Pd3AgGe (space group Pbcm) by r2SCAN -> volume 16.0 Å³ per atom
InLiPo2 (space group I-42d) by r2SCAN+rVV10 -> volume 35.5 Å³ per atom
Ru3CrSi3 (space group Pnma) by r2SCAN -> volume 12.6 Å³ per atom
SnInSiN3 (space group Pna2_1) by r2SCAN+rVV10 -> volume 15.4 Å³ per atom
PtLaPO (space group P-1) by r2SCAN+rVV10 -> volume 18.2 Å³ per atom
GaMnB (space group Cmcm) by r2SCAN -> volume 11.5 Å³ per atom
HfO(NO3)2 (space group R-3) by r2SCAN+rVV10 -> volume 13.7 Å³ per atom
VAl2Cd4Li5S12 (space group Pm) by r2SCAN -> volume 21.9 Å³ per atom
MgAu (space group I41/amd) by r2SCAN -> volume 17.5 Å³ per atom [experiment: MgAu (Pm-3m): volume = 17.31 Å³/atom (diffraction)]
ZrInSbO6 (space group P321) by r2SCAN+rVV10 -> volume 12.4 Å³ per atom
FeMn2 (space group I4/mmm) by r2SCAN -> volume 13.0 Å³ per atom
SnHgNa2 (space group P6_3/mmc) by r2SCAN+rVV10 -> volume 26.5 Å³ per atom
TaCuBa2Te5 (space group P-1) by r2SCAN -> volume 37.8 Å³ per atom
WC-type VN by r2SCAN -> volume 8.5 Å³ per atom [experiment: VN (Fm-3m): volume = 8.77 Å³/atom (diffraction)]
Cu4ScY3Ge2Si2 (space group Cmc2_1) by r2SCAN+rVV10 -> volume 17.7 Å³ per atom
TiGa2O4Se (space group Pnma) by r2SCAN+U+rVV10 -> volume 13.3 Å³ per atom
Ir4Si3 (space group R-3m) by r2SCAN -> volume 14.3 Å³ per atom
C-type La2O3, nonmagnetic calculation by r2SCAN -> volume 18.4 Å³ per atom [experiment: La2O3 (Ia-3): volume = 18.62 Å³/atom (diffraction)]
IrFe3Y2 (space group P6_3/mmc) by r2SCAN -> volume 17.2 Å³ per atom
PdCoCrSrP3 (space group Pc) by r2SCAN -> volume 16.9 Å³ per atom
CuSr4O5 (space group Cmcm) by r2SCAN -> volume 16.1 Å³ per atom
Al2RhSe5 (space group Cmcm) by r2SCAN+rVV10 -> volume 24.5 Å³ per atom
CuNaF3 perovskite by r2SCAN -> volume 11.6 Å³ per atom
Ti2ZnBaN4 (space group R-3m) by r2SCAN -> volume 11.7 Å³ per atom
NbTaSi2N6 (space group P2_1/c) by r2SCAN -> volume 11.8 Å³ per atom
MoMgBaO5 (space group P6_3/mmc) by r2SCAN -> volume 15.8 Å³ per atom
HfInSbS5 (space group Pnma) by r2SCAN -> volume 22.7 Å³ per atom
SnCu2PS4F (space group I-4) by r2SCAN+rVV10 -> volume 18.7 Å³ per atom
ScSiBi4 (space group C2/m) by r2SCAN+rVV10 -> volume 30.1 Å³ per atom
AlMo3N5 (space group C2/m) by r2SCAN -> volume 10.1 Å³ per atom
ZrY2GeSe6 (space group P-1) by r2SCAN+rVV10 -> volume 24.4 Å³ per atom
Sb2B3N3TeI (space group P321) by r2SCAN+rVV10 -> volume 21.3 Å³ per atom